First-principles data

Formula & Space group & Theory & Remark & Rigidity modulus μ of the isotropic aggregate [GPa] & Isotropic Young's modulus [GPa] & Polycrystalline Poisson's ratio ν & C11 [GPa] & C12 [GPa] & C13 [GPa] & measured \\
\hline
Ba1 O4 S1 & Pnma & revTPSS & - & 16.0 & 43.7 & 0.363 & 89.9 & 44.1 & 33.4 & shear modulus 22.3 GPa (barite, isotropic polycrystal average), Young's modulus 57.8 GPa (barite, polycrystal, natural massive barite), Poisson's ratio 0.31 (barite, isotropic polycrystalline average) \\
xenotime TbPO4 & - & optB86b-vdW & - & 61.5 & 162 & 0.319 & 281 & 30.5 & 97.7 & - \\
BaTiSi3O9 & P-6c2 & LAK & - & 63.6 & 163 & 0.280 & 201 & 71.7 & 85.6 & - \\
C15 TaV2 & Fd-3m & revPBE & - & 33.2 & 94.3 & 0.417 & 247 & 162 & 162 & shear modulus 47.8 GPa (10 K, resonant ultrasound spectroscopy), Poisson's ratio 0.375 (300 K, resonant ultrasound spectroscopy); TaV2 (alloy, Im-3m): Young's modulus 143.8 GPa (295 K, resonant ultrasound spectroscopy) \\
CaB3O3(OH)5·4H2O & P21/c & optB88-vdW & it relaxed far from the starting structure & 15.8 & 41.3 & 0.303 & 64.5 & 21.5 & 20.8 & - \\
δ-WC & - & HSE06 & - & 320 & 767 & 0.200 & 784 & 257 & 177 & shear modulus 270 GPa (298 K), Young's modulus 720 GPa (298 K), Poisson's ratio 0.21 (ceramic, typical value), C11 720 GPa (single crystal), C12 254 GPa (single crystal), C13 267 GPa (single crystal) \\
As1 In1 & - & PBEsol & - & 26.6 & 68.8 & 0.294 & 78.6 & 44.2 & 44.2 & shear modulus 30.5 GPa (isotropic average), Young's modulus 74 GPa, Poisson's ratio 0.3, C11 83.29 GPa, C12 45.3 GPa (cubic, 298 K) \\
Cl1 Na1 & - & vdW-DF2 & - & 16.0 & 40.1 & 0.251 & 55.3 & 12.5 & 12.5 & shear modulus 14.5 GPa (rocksalt), Young's modulus 40.1 GPa, Poisson's ratio 0.252 (rock salt, 295 K, Hill average of measured single-crystal constants, ultrasonic pulse), C11 49.4 GPa (single crystal, 298 K, adiabatic), C12 12.4 GPa (single crystal, 298 K, adiabatic) \\
alpha-CsCl & Pm-3m & vdW-DF2 & - & 9.85 & 25.1 & 0.273 & 36.0 & 9.6 & 9.6 & shear modulus 10 GPa, Young's modulus 25 GPa (cubic, 293 K, polycrystal average from single-crystal data), Poisson's ratio 0.27, C11 36.44 GPa (single crystal, 298 K), C12 8.82 GPa (CsCl type, single crystal, 298 K, adiabatic) \\
chalcopyrite AgGaSe2 & - & LDA & - & 20.4 & 55.6 & 0.363 & 87.6 & 60.5 & 58.3 & C11 80.1 GPa (inelastic neutron scattering), C12 51.6 GPa (inelastic neutron scattering), C13 52.6 GPa (inelastic neutron scattering) \\
sodium beta-alumina (NaAl11O17) & - & HSE06+D3 & - & 74.5 & 195 & 0.310 & 358 & 139 & 73.2 & Young's modulus 210 GPa (beta alumina, ceramic, nominal composition), Poisson's ratio 0.25 (β-Al2O3), C11 338 GPa (beta alumina, single crystal, inelastic neutron scattering), C12 136 GPa (beta alumina, single crystal, optical interferometry) \\
C15 HfV2 & Fd-3m & optB86b-vdW & - & 2.86 & 8.53 & 0.491 & 159 & 150 & 150 & Poisson's ratio 0.37 (300 K, ultrasonic), C11 128 GPa (Laves C15, 200 K), C12 102 GPa (Laves C15, 200 K) \\
perovskite NdScO3 & - & HSE06+D3 & - & 94.0 & 241 & 0.282 & 304 & 121 & 139 & - \\
wurtzite-derived BeSiN2 & - & PBE & - & 173 & 411 & 0.189 & 488 & 117 & 76.5 & - \\
La2Zr2O7 & Fd-3m & r2SCAN+rVV10 & - & 90.4 & 231 & 0.278 & 286 & 118 & 118 & shear modulus 94.2 GPa (pyrochlore, ceramic, 298 K, fully dense value, ultrasonic pulse-echo), Young's modulus 204.6 GPa (polycrystal, 98.75% dense, ultrasonic reflection), Poisson's ratio 0.268 (pyrochlore, 298 K, ultrasonic pulse-echo) \\
rocksalt YbP & - & LDA & - & 47.2 & 118 & 0.250 & 209 & 13.2 & 13.2 & C11 270.3 GPa (NaCl structure, single crystal, Brillouin scattering), C12 150.4 GPa (NaCl structure, single crystal, Brillouin scattering) \\
helvite (Be3Mn4Si3O12S) & - & HSEsol & - & 48.1 & 128 & 0.332 & 178 & 102 & 102 & - \\
Ba1 Fe1 O10 Si4 & P4/ncc & BLYP & - & 27.3 & 73.5 & 0.344 & 162 & 70.8 & 48.4 & - \\
rocksalt YbSe & - & r2SCANh & - & 41.1 & 97.5 & 0.187 & 133 & 11.6 & 11.6 & - \\
NbFeSb half-Heusler & - & BLYP & - & 67.8 & 176 & 0.298 & 269 & 82.9 & 82.9 & - \\
CdI2-type CoBr2 & - & r2SCAN+D3 & D3 may have made this false & 13.0 & 33.3 & 0.279 & 73.1 & 27.3 & 8.8 & - \\
rocksalt BaSe & - & r2SCAN+D4 & - & 23.3 & 58.5 & 0.254 & 91.4 & 13.8 & 13.8 & - \\
rocksalt AgCl & - & LDA & - & 8.86 & 25.5 & 0.439 & 97.8 & 55.4 & 55.4 & shear modulus 8.1 GPa (rock salt, 300 K, Hill average of single-crystal constants, ultrasonic pulse), Young's modulus 20 GPa, Poisson's ratio 0.41 (cerargyrite), C11 60.1 GPa (NaCl type, single crystal, 298 K), C12 36.4 GPa (rock-salt, single crystal, 300 K) \\
rocksalt LiH & - & revPBE & - & 39.4 & 85.0 & 0.0787 & 74.4 & 13.2 & 13.2 & shear modulus 35.9 GPa (polycrystal, 298 K, 6Li isotope, ultrasound), Young's modulus 76 GPa (polycrystal, 298 K, 7Li isotope, ultrasound), Poisson's ratio 0.086 (polycrystal, 298 K, 7Li isotope, ultrasound), C11 66.8 GPa (single crystal, 298 K, 7Li isotope, adiabatic), C12 14.9 GPa (298 K, adiabatic, 7Li isotope) \\